Simulation summary

formula & symmetry & system & expt. & theory & computed E$_{g}$ [eV] \\
\hline
La1 Pd2 Sb2 (100) surface & P4/nmm, #129 & film 9.3 angstroms in thickness & bulk La1 Pd2 Sb2 (P4/nmm): band gap = 0 eV (a metal, no gap) & r2SCAN+rVV10 & 0.00 \\
BiSbTe3 & R3m & sheet, 1 layer & - & HSEsol & 1.12 \\
SbBr3 & C2/m & - & - & HSE06 hybrid DFT & 2.85 \\
LiI & Fm-3m & - & band gap = 6.1 eV (NaCl structure) & r2SCAN meta-GGA & 5.07 \\
Al1 Cu2 In1 O4 (10$\bar{1}$0) surface & P$\bar{3}$m1, #164 & film 13.3 angstroms in thickness & - & HSEsol & 1.61 \\
C5 Hf2 Nb1 Ta2 & Imm2, #44 & - & - & r2SCAN meta-GGA & 0.00 \\
C1 Ge2 Si1 (11$\bar{2}$0) surface & P3m1, #156 & film 7.1 angstroms in thickness & - & r2SCAN meta-GGA & 0.31 \\
Bi1 S2 Sb3 Te4 & Cm, #8 & - & - & DFT (PBE) & 0.37 \\
Bi3 K1 S6 Tl2 & C2/m, #12 & - & - & LAK & 1.47 \\
Mo1 Se4 W1 & Pmma, #51 & 2D form, layer count 2 & Mo0.5W0.5Se2 (monolayer, P63/mmc): optical gap = 1.57 eV (monolayer, 300 K, photoluminescence) & HSE06@PBE & 1.65 \\
rock-salt BaS & Fm-3m & - & band gap = 4.0 eV & r2SCAN+D3(BJ) & 2.44 \\
As1 Li1 Se2 (110) surface & C2/m, #12 & film 16.3 angstroms in thickness & bulk As1 Li1 Se2 (Cc): band gap = 1.11 eV (powder) & HSE06+D3(BJ) & 0.47 \\